Simulation summary

Compound	Space group	Case	experiment	Theory	Remark	Result
ZrSn3Se8	P-3m1, #164	2D slab, 2L	-	DFT (LDA)	-	computed bandgap 0.2 eV
Zr2CN	Pmmm, #47	point defect B_N, biaxially strained by +3% in the (100) plane ({110} in cubic notation), substituted fraction 1/8	-	DFT-PBEsol	-	average DOS within approximately ±0.4 eV of the Fermi level 0.234 states/eV per atom
HfNi2Si2	I4/mmm, #139	neutral point defect Hf_Ni, 25-atom cell, μi = μi(pure element)	-	DFT-PBEsol	-	formation energy 2.8 eV
GaAlAs2	Cm, #8	-	-	DFT-PBE	doubtful: it includes the strain energy of another functional's geometry	ΔHf -0.4 eV atom⁻¹
SiO2 (silicon(IV) oxide)	P2_13, #198	neutral point defect V_O (site 1 of 2), Si-rich limit, 24-atom supercell	-	DFT-PBE	-	formation energy 1.1 eV
beta-LuAlB4	-	-	a = 7.289, b = 9.286, c = 3.504 Å (single crystal, 298 K, single-crystal X-ray diffraction, on the paper's own axes)	DFT-r2SCAN	-	unit cell dimension a 7.264 Å; unit-cell edge length b 9.248 Å; cell length c 3.489 Å; density ρ 6.948 g cm⁻³; mean NN distance 1.959 Å; mean Al–neighbor distance (11 nearest neighbors) 2.342 Å
(10-10) TaNbN2 surface	P-3m1, #164	slab thickness = 5.0 Å	-	WC	-	workfunction 4.1 eV
(11-20) In2AlP2As surface	P3m1, #156	slab thickness = 4.1 Å	-	RPBE	-	computed bandgap 2.0 eV
Hf2ZrNb2S10	Cm, #8	2D slab, 2L	-	DFT (LDA)	doubtful	average DOS within approximately ±0.2 eV of the Fermi level 0.347 states/eV per atom
hexagonal zinc monoselenide	-	point defect Sb_Se, 1-in-18 doping, with +0.75% equibiaxial strain parallel to (0001)	-	DFT-HSE06	-	computed gap between the highest occupied and lowest unoccupied levels 0.239 eV
CdZn3O4	P3m1, #156	neutral point defect V_O (site 3 of 4), supercell size: 32 atoms	-	DFT-PBEsol	-	average nearest-neighbor outward relaxation at the defect site -0.153 Å; max. displacement of host atoms 0.287 Å
Ba2Ca2Hf3TiO12	P-4, #81	-	-	DFT-r2SCAN	doubtful: it includes the strain energy of another functional's geometry	formation energy referenced to the I-42m phases of BaCaTi2O6 and BaCaHf2O6 6.391 meV per atom
PtPdSi	C2/m	(100) surface, 6.5 Å film	-	DFT-r2SCAN	-	workfunction 4.6 eV
CuAl2S4	R3m	sheet, 1 layer	-	vdW-DF-cx	-	energy of cleavage 0.8 J/m2
YScF6	Fm-3m, #225	-	-	WC	doubtful	CBM effective mass 1.98 m_0
ScInGe2O7	C2, #5	-	-	DFT-HSE06	-	computed bandgap 4.5 eV
(11-20) InAlAsSb surface	P3m1, #156	slab thickness = 10.8 Å	-	HSEsol	-	computed bandgap 1.5 eV
CoNiCu	I4mm, #107	-	-	DFT-PBE	-	magnetic moment per atom 0.7 μ_B/atom
(010) GaAl2Sb3 surface	Cm, #8	slab thickness = 13.0 Å	-	DFT-PBEsol	-	surface energy σ 0.6 J/m2
Bi2InSbTe6	-	2D slab	-	HSE06@PBE	-	computed max. energy gap near EF 0.644 eV; computed gap between the highest occupied and lowest unoccupied levels 0.644 eV
Hf2S3Se	Cm, #8	-	-	MACE-MPA-0+D3(BJ) (machine-learned potential)	without LO-TO splitting	ω_max(Γ) 323 1/cm
Li4BaSe2I2	P4/mmm	-	-	DFT-PBE	-	Hill-averaged shear modulus GH 9.85 GPa; isotropic Young's modulus in the Voigt–Reuss–Hill (VRH) scheme 25.64 GPa; elastic tensor component C11 43.02 GPa; elastic tensor component C12 19.35 GPa
(311) face-centered cubic metallic rhodium surface	-	slab thickness = 17.1 Å	-	MEAM (force field)	-	surface energy σ 2.9 J/m2
Ga4As3Sb	R3m, #160	neutral point defect V_As (site 2 of 3), 32-atom cell, μi = μi(pure element)	-	DFT-PBE	-	formation energy 2.7 eV
HfGeO4 (hafnium germanate)	P2_1/m, #11	-	-	DFT-PBEsol	-	reciprocal of the direction-averaged inverse hole effective mass 1.934 m_0
HfZr4	P-6m2, #187	-	-	r²SCAN+D3(BJ)-ATM	-	average DOS within approximately ±0.4 eV of the Fermi level 0.971 states/eV per atom
orthorhombic calcium dichloride	Pnnm, #58	-	band gap = 10.5 eV (single crystal, XPS and quantum yield)	DFT-HSE06	-	computed bandgap 7.0 eV
K2PtCl6-type rubidium hexachlorotitanate(IV)	-	(111) facet, slab thickness = 22.8 Å	-	DFT (LDA)	-	IP 6.8 eV
r-boron nitride	-	2D slab, 3L	-	rev-vdW-DF2	-	reciprocal of the direction-averaged inverse hole effective mass 1.079 m_0
wurtzite MgTe	P63mc	(11-20) surface, 20.5 Å film	-	DFT-r2SCAN	-	IP 6.2 eV
(11-20) Zn4S3Te surface	P3m1, #156	slab thickness = 9.8 Å	-	PBE0@PBE	-	IP 6.2 eV
Sn4Ge5Si5	P1, #1	-	-	DFT-PBEsol	-	unit cell dimension a 4.131 Å; unit-cell edge length b 5.830 Å; cell length c 14.78 Å